r²SCAN+rVV10 run on SrCdBi2 in I4/mmm, No. 139 finished: shear modulus μ = 24 GPa, elastic modulus = 59 GPa
r²SCAN+rVV10 run on CuTi4Se8 in F-43m, No. 216 finished: formation energy per atom = -1.20 eV per atom
DFT (r2SCAN) run on orthorhombic copper diselenide finished: formation energy per atom = -0.13 eV per atom; vs measured: formation enthalpy -43.1 kJ/mol (at 298 K, by calorimetry)
r²SCAN+U run on Na2CoV2O7 in P-421m, No. 113 finished: min ω_opt(Γ) = -55 cm-1
Boltzmann equation in r²SCAN+rVV10 run on ZnPtO3 in R-3, No. 148 finished: relative coherence contribution to the lattice thermal conductivity at room temperature (BTE, r2SCAN) = 1.73 %, ratio of κ_L in the most conductive direction to that in the least conductive at room temperature (Boltzmann transport, r²SCAN) = 1.85, smallest eigenvalue of the κ_L tensor at room temperature (r2SCAN-BTE) = 8.38 W/m-K, average phonon linewidth-to-frequency ratio at room temperature from the Boltzmann transport equation with r2SCAN = 0.97 %, r2SCAN BTE lattice thermal conductivity at room temperature, averaged over x, y and z = 13.12 W/m-K
DFT (r2SCAN) run on Y2Ni4ZnSi3 in P-4m2, No. 115 finished: average volume per atom = 14.9 Å³ per atom
r²SCAN+rVV10 run on Cu2BeSiTe4 in I-42m finished: theoretical density = 5.64 g cm⁻³, signed distance to the hull of all other phases (positive above) = 33 meV per atom, cohesive energy = 3.52 eV per atom
r²SCAN+rVV10 run on In5As3Se3 in Pmm2 finished: minimum r2SCAN+vdW frequency of the Γ-point optical and cell-doubling zone-boundary phonons = 10 cm-1
DFT (r2SCAN) run on CaAg10Al2 in Immm, No. 71 finished: magnetic moment per atom = 0.00 μB per atom
DFT (r2SCAN) run on Ti3CdC2 in P63/mmc, No. 194 finished: formation energy per atom = -0.78 eV per atom
DFT (r2SCAN) run on CaTa2O6 in Pnma finished: LTC in the direction of easiest heat flow at room temperature from the phonon Boltzmann equation at the r2SCAN level = 9.72 W/m-K
isotropic Eliashberg theory in r²SCAN run on Hf2ZrO in Cc, No. 9 finished: superconducting transition temperature from isotropic Eliashberg theory = 0.0 K